Calculated properties

Q: What does PET-OMat-S (machine-learned potential) give for SrP2 (space group P21/c)?
A: The volume is 24.8 Å3/atom.

Q: What does DFT (PBEsol) give for Nb8Au (space group I4/mmm, #139)?
A: The volume is 17.5 Å3/atom.

Task: estimate the DFT (PBEsol) result for Ti4NbGa3 (space group I4/mmm, #139).
Answer: volume 15.6 Å3/atom

Task: estimate the HSE06 hybrid DFT result for Zr6VSb2 (space group P-62m, #189).
Answer: volume 21.6 Å3/atom

Q: What does r2SCAN meta-GGA give for Mg4Ag4Bi3Sb (space group I4mm, #107)?
A: The volume is 23.2 Å3/atom.

Q: What does SevenNet-0 (machine-learned potential) give for KB2PO6 (space group P-1)?
A: The volume is 10.9 Å3/atom.

Q: What does DFT (PBEsol) give for Ru16SiGe (space group C2/m) (remark: doubtful: it relaxed to a cell whose proportions differ from the given one's by over 8%)?
A: The volume is 13.4 Å3/atom.

Q: What does DFT (PBEsol) give for KCuFCl2 (space group I4/mcm, #140)?
A: The volume is 19.0 Å3/atom.

Task: estimate the DFT (PBEsol) result for MgHg3S2Te2 (space group Cm, #8).
Answer: volume 29.3 Å3/atom

Q: What does MACE-MPA-0 (machine-learned potential) give for Pt5Ni (space group Pm, #6)?
A: The volume is 15.1 Å3/atom.

Task: estimate the r2SCAN+D3(BJ)-ATM result for AgCu2AsSe4 (space group Fmm2, #42).
Answer: volume 22.4 Å3/atom

Q: What does DFT (PBEsol) give for ScAu5 (space group C2/m, #12)?
A: The volume is 17.3 Å3/atom.

Q: What does PET-OMAD-S (machine-learned potential) give for ordered Sc3Ga0.5Al0.5 (space group Amm2, #38)?
A: The volume is 20.6 Å3/atom.

Q: What does MACE-MPA-0 (machine-learned potential) give for YbCo2Si2 (space group Fmmm)?
A: The volume is 14.8 Å3/atom.

Q: What does PET-OMat-S (machine-learned potential) give for Ag2FeSnSeS3 (space group Pmn2_1, #31) (remark: not the ground state)?
A: The volume is 24.0 Å3/atom.

Task: estimate the SOGGA result for Ti3Si2 (space group P4/mbm, #127).
Answer: volume 14.7 Å3/atom

Task: estimate the r2SCAN meta-GGA result for ZrPd6In (space group P4/mmm).
Answer: volume 16.0 Å3/atom

Task: estimate the MACE-MPA-0 (machine-learned potential) result for Ca2Mn2P2N (space group C2/m, #12).
Answer: volume 15.9 Å3/atom

Task: estimate the DFT (PBEsol) result for Pd5Se4 (space group P2_1/c, #14).
Answer: volume 18.2 Å3/atom

Q: What does r2SCAN meta-GGA give for Sr4SbBr5 (space group C2/m, #12)?
A: The volume is 38.7 Å3/atom.

Q: What does HSE06 hybrid DFT give for Sc2V2O7 (space group C2/m, #12)?
A: The volume is 12.6 Å3/atom.

Task: estimate the HSE12s result for AgAuIn2Te8 (space group P-1, #2).
Answer: volume 30.9 Å3/atom

Q: What does r2SCAN0 give for wurtzite CdSe (space group P63mc)?
A: The volume is 28.5 Å3/atom.
Measurements on it find a volume of 28.05 Å³/atom (diffraction).

Q: What does PET-MAD-S 1.6 (machine-learned potential) give for PbNbF6 (space group Fm-3m, #225)?
A: The volume is 21.9 Å3/atom.